{"compound": "NiMn2NbO6", "space_group": "P1", "method": "DFT-r2SCAN", "polycrystalline shear wave velocity [km/s]": 3.454, "θD from elastic constants [K]": 521.9}
{"compound": "Y2InAlN4", "space_group": "C2/m", "method": "DFT-PBEsol", "polycrystalline shear wave velocity [km/s]": 3.768, "θD from elastic constants [K]": 541.4}
{"compound": "YRu2Hg3", "space_group": "P6/mmm", "system": "on the lattice of YRu2Zn3", "method": "DFT-HSE06", "polycrystalline shear wave velocity [km/s]": 2.349, "θD from elastic constants [K]": 310.0}
{"compound": "Mn5Mo2", "space_group": "I4/mmm", "method": "DFT-PBEsol", "remark": "doubtful", "polycrystalline shear wave velocity [km/s]": 2.855, "θD from elastic constants [K]": 411.5}
{"compound": "Eu2Zn2GeSn", "space_group": "P-6m2", "method": "HSE12s", "remark": "doubtful: it relaxed to a cell whose proportions differ from the given one's by over 8%", "polycrystalline shear wave velocity [km/s]": 2.267, "θD from elastic constants [K]": 250.3}
{"compound": "Mn2Fe3Ni5", "space_group": "P4/mmm", "method": "DFT-r2SCAN", "remark": "doubtful: it relaxed to a cell whose proportions differ from the given one's by over 8%", "polycrystalline shear wave velocity [km/s]": 2.943, "θD from elastic constants [K]": 433.0}
{"compound": "NbRu2Al", "space_group": "Pm-3m", "method": "DFT-PBEsol", "polycrystalline shear wave velocity [km/s]": 3.473, "θD from elastic constants [K]": 474.8}
{"compound": "Cs2SO3", "space_group": "P-3m1", "method": "DFT-PBEsol", "polycrystalline shear wave velocity [km/s]": 1.371, "θD from elastic constants [K]": 161.4}
{"compound": "Li2BeSiTe4", "space_group": "Ama2", "method": "SevenNet-0 (machine-learned potential)", "polycrystalline shear wave velocity [km/s]": 1.410, "θD from elastic constants [K]": 156.4}
{"compound": "VNiSi", "space_group": "P63/mmc", "method": "DFT-PBEsol", "polycrystalline shear wave velocity [km/s]": 3.846, "θD from elastic constants [K]": 563.8}
{"compound": "ZnInGaSe2Te2", "space_group": "C2", "method": "DFT-r2SCAN", "polycrystalline shear wave velocity [km/s]": 1.950, "θD from elastic constants [K]": 209.3}
{"compound": "TaTi2O6", "space_group": "P-31c", "method": "MACE-MPA-0 (machine-learned potential)", "polycrystalline shear wave velocity [km/s]": 3.810, "θD from elastic constants [K]": 568.9}
{"compound": "CrPt2Ga", "space_group": "P4/mmm", "method": "DFT-PBEsol", "polycrystalline shear wave velocity [km/s]": 2.471, "θD from elastic constants [K]": 337.8}
{"compound": "Mn2FeNi2CoAl2", "space_group": "P-4m2", "system": "on the lattice of Mn2FeIr2CoAl2", "method": "DFT-PBEsol", "polycrystalline shear wave velocity [km/s]": 3.458, "θD from elastic constants [K]": 494.5}
{"compound": "ordered In0.625Ga0.375As", "space_group": "Pm", "method": "SevenNet-l3i5 (machine-learned potential)", "polycrystalline shear wave velocity [km/s]": 2.149, "θD from elastic constants [K]": 236.8}
{"compound": "manganese(II) sulfide", "space_group": "I-4m2", "method": "DFT-PBEsol", "polycrystalline shear wave velocity [km/s]": 1.930, "θD from elastic constants [K]": 242.3, "experimental value": "MnS (NaCl type, Fm-3m): Debye temperature = 299 K (298 K, diffraction, X-ray Debye-Waller factors)"}
{"compound": "TaIr3", "space_group": "I4/mmm", "method": "DFT-r2SCAN", "polycrystalline shear wave velocity [km/s]": 3.149, "θD from elastic constants [K]": 423.2}
{"compound": "germanium diselenide", "space_group": "Pa-3", "method": "r²SCAN+rVV10", "polycrystalline shear wave velocity [km/s]": 1.309, "θD from elastic constants [K]": 151.6}
{"compound": "CaLaGaSi", "space_group": "Amm2", "method": "DFT-PBEsol", "polycrystalline shear wave velocity [km/s]": 2.787, "θD from elastic constants [K]": 314.5}
{"compound": "BaMn2Al2", "space_group": "I4/mmm", "method": "DFT-r2SCAN", "polycrystalline shear wave velocity [km/s]": 2.543, "θD from elastic constants [K]": 290.8}
{"compound": "RuAl2", "space_group": "Pnma", "method": "vdW-DF2", "polycrystalline shear wave velocity [km/s]": 3.379, "θD from elastic constants [K]": 457.6, "experimental value": "RuAl2 (orthorhombic TiSi2 type, Fddd): Debye temperature = 520 K (ceramic, from elastic constants, ultrasonic pulse echo)"}
{"compound": "Y3GaSe2", "space_group": "C2/m", "method": "PET-OMat-S (machine-learned potential)", "polycrystalline shear wave velocity [km/s]": 2.380, "θD from elastic constants [K]": 270.7}
{"compound": "Cd4SeSPo2", "space_group": "Ama2", "method": "DFT-PBEsol", "polycrystalline shear wave velocity [km/s]": 1.387, "θD from elastic constants [K]": 147.6}
{"compound": "ordered Sn0.5Ge0.5", "space_group": "P21", "method": "DFT-r2SCAN", "polycrystalline shear wave velocity [km/s]": 2.416, "θD from elastic constants [K]": 268.2}
{"compound": "CsGeBiI6", "space_group": "P-31c", "method": "MACE-MPA-0 (machine-learned potential)", "polycrystalline shear wave velocity [km/s]": 0.870, "θD from elastic constants [K]": 77.29}
{"compound": "Ba3SnTe4", "space_group": "Pmm2", "method": "DFT-r2SCAN", "polycrystalline shear wave velocity [km/s]": 1.744, "θD from elastic constants [K]": 166.2}
{"compound": "CrPt", "space_group": "Pmma", "system": "on the lattice of VPt", "method": "DFT-r2SCAN", "polycrystalline shear wave velocity [km/s]": 2.729, "θD from elastic constants [K]": 375.2}
{"compound": "Rb3NbSe3Te", "space_group": "Cc", "method": "PET-OMAD-S+D3(BJ) (machine-learned potential)", "polycrystalline shear wave velocity [km/s]": 1.380, "θD from elastic constants [K]": 142.1}
{"compound": "Li2ZnBr2I2", "space_group": "P1", "method": "DFT-HSE06", "polycrystalline shear wave velocity [km/s]": 1.305, "θD from elastic constants [K]": 136.5}
{"compound": "MgVN2", "space_group": "R-3m", "system": "spins ferromagnetic", "method": "DFT-PBEsol", "polycrystalline shear wave velocity [km/s]": 5.958, "θD from elastic constants [K]": 941.3}
{"compound": "RuCo5", "space_group": "P-62m", "method": "DFT-PBEsol", "polycrystalline shear wave velocity [km/s]": 3.564, "θD from elastic constants [K]": 535.0}
{"compound": "Ba6Au3Sb2As", "space_group": "C2/m", "system": "C2/m order", "method": "PET-OMat-S (machine-learned potential)", "polycrystalline shear wave velocity [km/s]": 1.471, "θD from elastic constants [K]": 149.5}